Simulation summary

K₂TiOF₄ (P4mm) was studied in HSE06, where its volume equals 17.4 Å³/atom.
cubic Sr2Si (Fm-3m) was studied in HSE06, where its volume equals 37.0 Å³/atom. When Sr2Si (Pnma) is measured, the volume is 33.35 Å³/atom (diffraction).
the lithium zinc fluoride Li₂ZnF₄ (C2/m) was studied in rev-vdW-DF2, where its volume equals 11.7 Å³/atom.
Within r2SCAN, the actinium ruthenium germanide AcRu₂Ge₂ (I4/mmm) is found to have a volume of 19.8 Å³/atom.
Within r2SCAN+rVV10, MoTeO₅ (P2₁) is found to have a volume of 14.9 Å³/atom.
Within r2SCAN+rVV10, La₅Ge₃N (P6₃/mcm) is found to have a volume of 26.3 Å³/atom.
Within r2SCAN, Hf₃Mo₃GeAs₂ (P6̄2m) is found to have a volume of 16.9 Å³/atom.
Within r2SCAN+rVV10, Zn₂InN₂F (I4̄m2) is found to have a volume of 13.5 Å³/atom.
Li2PtP2 (P21/c) was studied in r2SCAN+rVV10, where its volume equals 15.0 Å³/atom.
Within r2SCAN, the palladium lead bismuth sulfide Pd₃PbBiS₂ (R3̄m) is found to have a volume of 21.2 Å³/atom.
RbCdBO3 (P213) was studied in HSE06, where its volume equals 16.8 Å³/atom.
Within HSE06, the sodium beryllium hydride NaBeH₃ (P2₁2₁2₁) is found to have a volume of 10.2 Å³/atom.
CsHfF5 (P4/m) was studied in r2SCAN+rVV10, where its volume equals 20.2 Å³/atom.
Hg3Sb2F12 (C2) was studied in r2SCAN+D4, where its volume equals 18.3 Å³/atom.
Within r2SCAN+rVV10, TlBa₂Br₃F₂ (I4/mmm) is found to have a volume of 29.1 Å³/atom.
the lithium cerium silicide Li₄CeSi₂ (R3̄m) was studied in r2SCAN+rVV10, where its volume equals 18.1 Å³/atom.
Within PBE, the thorium palladium selenide Th₂Pd₂Se (I4/mmm) is found to have a volume of 23.5 Å³/atom.
Within r2SCAN, Zn₂NBr (Ima2) is found to have a volume of 18.1 Å³/atom.
Within r2SCAN, CaIr2P2 (P3221) is found to have a volume of 17.8 Å³/atom. As measured, CaIr2P2 (P3221) has a volume of 17.74 Å³/atom (diffraction).
Within r2SCAN, UIr3B2 (P6/mmm) is found to have a volume of 13.5 Å³/atom. Experiment gives it a volume of 13.24 Å³/atom (diffraction).
rock-salt BaO (Fm-3m) was studied in PBEsol, where its volume equals 20.7 Å³/atom.
the rubidium selenide Rb₂Se₂ (P6̄2m) was studied in r2SCAN+rVV10, where its volume equals 38.1 Å³/atom.
Within r2SCAN, the cesium lithium tungsten oxide CsLiWO₄ (P6₃) (without spin polarization) is found to have a volume of 20.2 Å³/atom.
Within r2SCAN, the gallium sulfide Ga₈S₉ (P3̄m1) is found to have a volume of 22.1 Å³/atom.